Calculated properties

Task: estimate the r2SCAN+rVV10 result for Hf15Te16 (space group I4mm).
Answer: computed energy band gap 0.00 eV

Q: What does HSE06 hybrid DFT give for NaRuO3 (space group R-3)?
A: The computed energy band gap is 2.28 eV.

Task: estimate the r2SCAN meta-GGA result for Sc2GeSe (space group Cmcm).
Answer: computed energy band gap 0.00 eV

Task: estimate the r2SCAN+rVV10 result for Ag15InSn7TcSe8S16 (space group P1).
Answer: computed energy band gap 0.30 eV

Q: What does r2SCAN+rVV10 give for AgSbSe (space group Pnma)?
A: The computed energy band gap is 0.14 eV.

Q: What does r2SCAN meta-GGA give for TlBaI3 (space group Pnma)?
A: The computed energy band gap is 3.15 eV.

Q: What does G0W0 with spin-orbit coupling give for Bi4Ti3O12 (bismuth titanate) (space group Pc)?
A: The computed energy band gap is 3.89 eV.
Experiment gives Bi4Ti3O12 (phase not stated) a band gap of 3.1 eV.

Task: estimate the HSE06 hybrid DFT result for 2H-tungsten telluride.
Answer: computed energy band gap 1.25 eV
Measurements on WTe2 (1T' monolayer, Pmn21) find a band gap of 0.06 eV (monolayer, film, ARPES).

Q: What does HSE06 hybrid DFT give for SrMgSn2O6 (space group R-3)?
A: The computed energy band gap is 4.38 eV.

Task: estimate the an optimally tuned hybrid with spin-orbit coupling result for AsPSe3 (space group P2_1/c).
Answer: computed energy band gap 2.60 eV

Q: What does r2SCAN meta-GGA give for Li7SrCo10Al12 (space group Amm2)?
A: The computed energy band gap is 0.00 eV.

Q: What does HSE06 hybrid DFT give for Cu2CdSnTe4 (space group I-42m)?
A: The computed energy band gap is 0.69 eV.

Task: estimate the r2SCAN meta-GGA result for SrPtSb (space group P-6m2).
Answer: computed energy band gap 0.00 eV

Q: What does HSE06 hybrid DFT give for Na3Zn4InF12 (space group Pm)?
A: The computed energy band gap is 3.73 eV.

Task: estimate the r2SCAN+rVV10 result for Li2CuF4 (space group Fd-3m).
Answer: computed energy band gap 0.68 eV

Task: estimate the HSE06 hybrid DFT result for Ag2HgGeSe4 (space group I-4).
Answer: computed energy band gap 0.81 eV

Q: What does HSE06+D3 give for KMg2BiTe (space group Pnma)?
A: The computed energy band gap is 1.21 eV.

Q: What does HSE06 hybrid DFT give for CsNa2Th4Mg6P6N4F (space group I4/mmm)?
A: The computed energy band gap is 1.99 eV.

Task: estimate the r2SCAN meta-GGA result for Tl2Ba21F48 (space group Cmmm).
Answer: computed energy band gap 3.92 eV

Q: What does HSE06 hybrid DFT give for Bi12NiGa11O48 (space group Cmmm)?
A: The computed energy band gap is 1.14 eV.

Task: estimate the B3LYP result for Au17InAl18S36 (space group Amm2).
Answer: computed energy band gap 1.83 eV

Task: estimate the G0W0 with spin-orbit coupling result for defect chalcopyrite zinc aluminum selenide.
Answer: computed energy band gap 3.85 eV
Experiment gives it a band gap of 3.52 eV (13 K, optical energy gap).

Task: estimate the HSE06 hybrid DFT result for Ba4IrO6 (space group R-3c).
Answer: computed energy band gap 1.53 eV

Q: What does HSE06 hybrid DFT give for RhSiTe (space group P2_1/c)?
A: The computed energy band gap is 0.99 eV.

Q: What does r2SCAN meta-GGA give for Pt15MoS16 (space group C2/m)?
A: The computed energy band gap is 0.28 eV.

Task: estimate the HSE06 hybrid DFT result for Li2Mg3Ge2Se8 (space group P2_1/m).
Answer: computed energy band gap 2.08 eV

Task: estimate the HSEsol result for Cu16Hg8Si7PoTe32 (space group Cm).
Answer: computed energy band gap 0.48 eV

Task: estimate the HSE06 hybrid DFT result for Zr2N2Te (space group Immm).
Answer: computed energy band gap 1.08 eV

Task: estimate the HSE06 hybrid DFT result for La3SbP2 (space group Immm).
Answer: computed energy band gap 0.00 eV

Q: What does r2SCAN+rVV10 give for ScAsO3 (space group R-3)?
A: The computed energy band gap is 3.07 eV.

Task: estimate the r2SCAN+U result for MoO3 (molybdenum(VI) oxide) (space group R3).
Answer: computed energy band gap 3.09 eV
Measurements on MoO3 (orthorhombic alpha-MoO3, Pnma) find a band gap of 3.2 eV.

Task: estimate the HSE06 hybrid DFT result for CaH4P2O8 (calcium dihydrogen phosphate) (space group P-1).
Answer: computed energy band gap 7.72 eV